Simulation summary

Calculations on the (10-11) facet of La2Pd6Zn (#164) (thickness t = 7.6 Å) with rev-vdW-DF2 yield a density of states within about 0.2 eV of the Fermi energy of 0.318 states/eV per atom. With MS-B86bl, we obtain for a nanosheet of Hf3TaSe8 (#10) (2-layer slab) a vacuum work function of 4.9 eV. Calculations on Mo incorporated on the As sublattice in Cu3AsS4 (#31) (substituted fraction x = 1/4) with r²SCAN yield a computed width of the largest electronic gap close to E_F of 0.335 eV and a computed HOMO-LUMO gap of 0.000 eV. In experiments on undoped Cu3AsS4 (Pmn21), the band gap is 1.24 eV. With HSE06, we obtain for the (110) facet of K2LaO6At (#225) (thickness t = 6.1 Å) a computed band-gap energy of 2.8 eV. With r²SCAN, we obtain for Y4ScSiTe5 (#12) a formation energy per atom of -1.5 eV/atom. With r²SCAN, we obtain for Sc5Pd4Al (#123) an a-axis length of 3.315 Å, a lattice parameter c of 16.57 Å, a crystal density of 6.176 g/cm^3, a mean distance to the closest neighbouring atom of 2.846 Å and a minimum interatomic distance of 2.810 Å. Calculations on the (001) surface of Sc6AlN7 (C2/m) (13.8 Å film) with PBEsol yield an ionization potential of 3.6 eV. Calculations on a neutral Al monovacancy (site 5 of 5) in Al5BN3As3 (#156) (48 atoms per supercell) with LDA yield a density of states within about 0.4 eV of the Fermi energy of 0.092 states/eV per atom. With PET-OMat-S (machine-learned potential), we obtain for N incorporated on the Se sublattice in a sheet of SbSeCl (substituted fraction x = 1/10) a substitution energy of 1.7 eV. Calculations on P incorporated on the S sublattice (site 5 of 8) in Sn3Pt2S8Se2 (#156) (substituted fraction x = 1/24) with optB88-vdW (remark: doubtful: it includes the strain energy of another functional's geometry) yield a substitution energy of 0.8 eV. With vdW-DF2, we obtain for the (100) facet of Rb2NiCl5 (#107) (thickness t = 7.0 Å) an electron affinity (EA) of 5.9 eV. Calculations on a neutral C-on-N antisite (next to 6 Nb) in Ta3Nb2C2N3 (P3m1) (40-atom cell) with TM yield a density of states within about 0.4 eV of the Fermi energy of 0.484 states/eV per atom. Calculations on a (11-20)-oriented film of SrAu2AgAl2 (thickness of about 9 Å, with substitution of the outermost Ag by Li) with HSE06 (remark: doubtful) yield a density of states within about 0.2 eV of the Fermi energy of 0.389 states/eV per atom. With PBEsol, we obtain for the (100) surface of Pt2NiCu3 (C2/m) (3.9 Å film) a vacuum work function of 5.1 eV. With HSE06, we obtain for the (101) facet of La3Ta2N6 (#139) (thickness t = 11.9 Å) a density of states within about 0.2 eV of the Fermi energy of 0.116 states/eV per atom. With HSEsol, we obtain for a nanosheet of GeI2 (#186) (4-layer slab) a computed band-gap energy of 2.6 eV. In the lab, bulk GeI2 (P-3m1) shows a band gap of 2.59 eV (optical measurement).